compound & space group & case & observed & theory & V/N [Å³ per atom] \\
\hline
cobalt monoboride & Pnma, #62 & +1.6% biaxial strain in the (001) plane & unstrained CoB (Pnma): volume = 7.86 Å³/atom (diffraction) & MACE-MPA-0 (machine-learned potential) & 7.9 \\